Calculated properties

According to r2SCAN+rVV10, Pd4NiIn5 (P4/mmm) has a volume of 17 Å³ per atom.
At the hybrid DFT (HSE06) level, ZnCN₂ (R3̄m, No. 166) shows a volume of 11 Å³ per atom. Experiment gives ZnCN2 (I-42d) a volume of 13.16 Å³/atom (293 K, diffraction).
According to OFR2, FeCrV₆ (P4/mmm, No. 123) has a volume of 12 Å³ per atom.
At the TM level, Y₄SiPSe₂ (P2/m, No. 10) shows a volume of 24 Å³ per atom.
At the DFT (r2SCAN) level, ZnSnHfN (Cmcm, No. 63) shows a volume of 19 Å³ per atom.
According to DFT (PBEsol), Ba2SnBiO6 (Fm-3m) has a volume of 15 Å³ per atom.
According to MACE-MPA-0 (machine-learned potential), ZrHf₃O₈ (Pm, No. 6) has a volume of 10 Å³ per atom.
At the hybrid DFT (HSE06) level, RhAuO₂ (P6₃/mmc, No. 194) shows a volume of 13 Å³ per atom.
At the DFT (PBEsol) level, Sr₂Ba₄N₃H₃ (C2/m, No. 12) shows a volume of 21 Å³ per atom.
At the r2SCAN+D3(BJ) level, AgKCsSb (Ama2, No. 40) shows a volume of 38 Å³ per atom.
At the DFT (PBEsol) level, Ti2Pt2Pd (P4/mbm) shows a volume of 16 Å³ per atom.
At the r2SCAN+D3(BJ) level, TiZr₂GeO₈ (Cmmm, No. 65) shows a volume of 11 Å³ per atom.